According to LDA, CdP2 [P-3m1] (remark: doubtful: it relaxed to a cell whose proportions differ from the given one's by over 8%; without LO-TO splitting) has a top zone-centre optical mode of 518 cm-1. In experiments on CdP2 (P43212), the highest zone-centre phonon is 465.7 cm⁻¹ (single crystal, infrared reflectance).